* orthorhombic Cd1 Ce1 Cs1 Se3 (space group Cmcm): vdW-DF3-opt2 cell length a 4.383 Å, lattice parameter b 15.667 Å, length of lattice vector c 11.336 Å [experiment: a = 4.388, b = 15.758, c = 11.424 Å (153 K, diffraction, on the paper's own axes)]
* monoclinic tantalum(IV) chloride (space group C2/m): r2SCAN meta-GGA cell length a 12.223 Å, lattice parameter b 6.782 Å, length of lattice vector c 8.395 Å, lattice parameter β 131.31 degrees [experiment: a = 11.898, b = 6.775, c = 8.145 Å (diffraction cell quoted from ICSD 402406, on the paper's own axes)]